Calculated properties

Calculations on monoclinic Al₈C₃Si₃ [C2/m] with GGA-PBEsol yield a cell length a of 19.83 Å, a unit-cell parameter b of 3.299 Å, a lattice constant c of 6.733 Å, a volumetric mass density of 2.581 g/cc, an average nearest-neighbor distance of 2.095 Å and a β angle of the conventional unit cell of 100.9 deg.
With DFT-LDA, we obtain for CdZnSn2O6 [R3] (+0.75% biaxial strain in the (10-10) plane) (remark: doubtful) a hole conductivity effective mass (directional harmonic mean) of 2.379 m_e.
Calculations on orthorhombic Cd₂ZnTe₃ [Imm2] (under biaxial strain of -1% in the (010) plane) with PW91 yield a hole conductivity effective mass (directional harmonic mean) of 0.172 m_e.
With GGA-PBEsol, we obtain for trigonal MoRu [P-3m1] a cell volume per atom of 14.4 Å^3/atom.
With HSE06@PBE, we obtain for Rb3As5O9 [P31m] (on the lattice of Cs3As5O9) a calculated smallest direct gap of 4.227 eV.
With GLLB-SC, we obtain for monoclinic Ge₃SSeTe [Cm] (+6.75% shear deformation between [010] and [001]) an effective mass of electrons of 0.26 m_e.
Calculations on a freestanding sheet of AuGaSSe (constrained to the InGaSSe lattice) with r²SCAN+D3(BJ) yield a N(E) within ~0.2 eV of E_F of 0.565 states/eV per atom.
With GGA-PBEsol, we obtain for tetragonal CdZn₂O₃ [I-4m2] (under biaxial strain of +0.75% in the (001) plane) a lowest ω_opt(Γ) (< 0 if imaginary) of 74.63 1/cm.
With GGA-PBE, we obtain for C14 Laves phase NbFe2 [P63/mmc] (-4.5% biaxial strain in the (0001) plane, other dimensions held) (remark: doubtful) a N(E) within ~0.4 eV of E_F of 1.184 states/eV per atom, an electron spin polarization in an energy window around E_F of 4.98 % and a highest spin moment of any atom of 0.577 Bohr magnetons.
With GGA-PBE, we obtain for CdMnS2 [Cm] (+1.2% uniaxial strain along [100]) a cell length a of 7.052 Å, a unit-cell parameter b of 4.053 Å, a lattice constant c of 7.048 Å, a volumetric mass density of 4.059 g/cc, an average nearest-neighbor distance of 2.440 Å and a shortest bond length from Cd to its first coordination sphere of 2.540 Å.
With r2SCAN meta-GGA, we obtain for cubic MgScAgTl [F-43m] (remark: without LO-TO splitting) a highest-frequency Γ mode without LO–TO splitting of 212 1/cm.
With GLLB-SC, we obtain for rhombohedral CsO₃Cl [R3m] a calculated smallest direct gap of 8.299 eV.
Calculations on hexagonal boron nitride (uniaxial strain ε = +1.6% along [11-20]) with GGA-PBEsol (remark: doubtful) yield a hole conductivity effective mass (directional harmonic mean) of 0.990 m_e.
Calculations on tetragonal Zr₄CoPt₁₅ [P4/mmm] with GGA-PBE yield a magnetic moment per atom of 0.14 Bohr magnetons per atom.
Calculations on tetragonal SrPbTi₂O₆ [P4/mmm] (constrained to the SrPbSn₂O₆ lattice) with GGA-PBE yield a calculated smallest direct gap of 1.757 eV.
With r2SCAN meta-GGA, we obtain for tetragonal BaAl₄ [I4/mmm] (under biaxial strain of +1.5% in the (001) plane) a N(E) within ~0.2 eV of E_F of 0.279 states/eV per atom, a strain energy of 3.267 meV per atom and a ⟨σ_∥⟩ (tension positive) of 1.396 GPa.
Calculations on tetragonal GdCo₂SnGe [I4mm] with PET-OMat-S (machine-learned potential) yield a second-order elastic constant C44 of 60.11 GPa.
Calculations on hexagonal Ni₂HgSn [P6mm] with SCAN yield a N(E) within ~0.4 eV of E_F of 0.619 states/eV per atom.
As measured, unstrained Nb2C (Mo2C type, P-3m1) has a density of 7.85 g/cm³ (x-ray). As measured, unstrained Nb2C (Mo2C type, pseudohexagonal, P-3m1) has a = 3.128, c = 4.974 Å. With GGA-PBEsol, we obtain for trigonal diniobium carbide [P-3m1] (under biaxial strain of +1.6% in the (0001) plane) a cell length a of 3.158 Å, a lattice constant c of 4.898 Å, a volumetric mass density of 7.768 g/cc, an average nearest-neighbor distance of 2.194 Å, a shortest bond length from Nb to its first coordination sphere of 2.194 Å and a longest Nb bond length in the first coordination shell of 2.194 Å.
Calculations on tetragonal MgZnO₂ [P-4m2] (under biaxial strain of -1% in the (001) plane) with DFT-LDA yield a strain perpendicular to the (001) plane of 1.606 %.
With r2SCAN meta-GGA, we obtain for hexagonal Cd₂Bi [P-6m2] a N(E) within ~0.2 eV of E_F of 0.441 states/eV per atom and an average v_F of 9.816 10⁵ m/s.
Calculations on tetragonal TeSe₂ [P4₃2₁2] (under biaxial strain of +2% in the (110) plane) with GGA-PBE yield a strain energy of 1.883 meV per atom, a ⟨σ_∥⟩ (tension positive) of 0.629 GPa and a hole conductivity effective mass (directional harmonic mean) of 0.510 m_e.
In experiments on Pr2CuO4 (I4/mmm), the volume is 13.69 Å³/atom (diffraction). With DFT-LDA, we obtain for Pr2CuO4 [I4/mmm] a cell volume per atom of 12.4 Å^3/atom.
In the lab, GaS (P63/mmc) shows a volume of 21.57 Å³/atom (diffraction). With vdW-DF-C09, we obtain for β-gallium(II) sulfide [P6₃/mmc] a cell volume per atom of 21.6 Å^3/atom.